At the r²SCAN level, the (0001) face of Ru3VHf2 (P-3m1) shows a work function of 3.43 eV.
At the HSE06 level, B2AsP (I-42d) (temperature: 300) shows a lattice thermal conductivity along c at 300 K by the Boltzmann equation in HSE06 of 296.32 W/(m K).
According to r²SCAN, Ag2BaSe2 (I4_1/amd) has an energy of formation of -1.02 eV per atom.
At the r²SCAN level, Ga3NbB2 (Pmm2) shows a net moment of 0.00 μB per atom.
At the r²SCAN level, PtZr3B3 (P1) shows a volume of 13.8 Å³ per atom.
At the r²SCAN+rVV10 level, Mg3Y2As2P2 (Pm) shows a shear modulus of 41 GPa and a Young's modulus of 102 GPa.
At the r²SCAN, Reuss's bound at 300 K level, OsRe4C (Pmm2) shows a Reuss bulk modulus at 300 K by r2SCAN of 399.3 GPa.
According to r²SCAN, IrBiKO6 (P312) has an energy of formation of -0.99 eV per atom.
According to rev-vdW-DF2, HfTe2 (hafnium(IV) telluride) (R-3m) has an energy of formation of -0.80 eV per atom.
At the r²SCAN+rVV10 level, theta-Al2O3 (C2/m) shows a volume of 9.3 Å³ per atom. In experiments on Al2O3 (C2/m), the volume is 9.37 Å³/atom (diffraction).
According to PBEsol+DMFT at 600 K with a fixed double counting, paramagnetic, Al7VLi7Si8 (F-43m) (double counting: fixed, bands: pbesol, kelvin: 600) has a paramagnet's gap by DMFT of 0.0 eV, a mass enhancement by DMFT of 2.51, an electronic heat capacity coefficient γ by DMFT, per formula unit of 57.4 mJ/(mol K²), a paramagnet's largest lasting local moment along one axis by DMFT of 1.86 μB and a largest instantaneous local moment along one axis by DMFT of 2.54 μB.
According to r²SCAN, Fe2Mn2Ta2Si5 (Ibam) has a volume of 12.8 Å³ per atom.
According to r²SCAN, Fe3CoAs4 (Pm) has a gain of a spin spiral over the lowest collinear order of 0.0 meV per magnetic atom, a twist of the spin spiral of 0 ° per nm and an angle from collinear of the spiral's nearest spins that turn of 0.00 °.
According to r²SCAN+rVV10, GaBi2AgO5 (P2_1) has a density of 7.96 g/cm³, an energy above competing phases of 115 meV/atom and a cohesive energy of 4.12 eV/atom.
At the r²SCAN level, lenaite (silver iron disulfide) shows a net moment of 0.00 μB per atom.
At the r²SCAN level, Ga6Mn2P (Cmm2) shows a net moment of 0.01 μB per atom.
According to r²SCAN, ZnBe3MoN4 (R3m) has an energy of formation of -0.83 eV per atom.
At the r²SCAN+U level, NiGeRuO5 (P-1) (remark: the magnetic order is undecided) shows a largest atomic moment of 1.69 μB, a magnetisation of 0.30 T and a size of the spin polarisation at Fermi level of 11 %.
At the r²SCAN level, Sn4Mn8Nb3Ta (Pm-3m) shows an energy of formation of -0.10 eV per atom.
According to r²SCAN, the (331) surface of CoN (F-43m) has a surface energy of 1.51 J/m².
According to r²SCAN, Ni2Mn2GeSi (Pmc2_1) has a largest atomic moment of 3.35 μB, a magnetisation of 0.98 T, a size of the spin polarisation at Fermi level of 29 % and a lead of parallel spins over the best other order of 38 meV per magnetic atom.
At the r²SCAN level, W2ScGe (P-1) shows a volume of 17.3 Å³ per atom.
According to r²SCAN, HgBaGe2O6 (P-1) has a density of 6.32 g/cm³, an energy above competing phases of 44 meV/atom and a cohesive energy of 4.58 eV/atom.
At the r²SCAN+rVV10 level, the (010) face of VAs (vanadium monoarsenide) (P6_3/mmc) shows a surface energy of 1.57 J/m².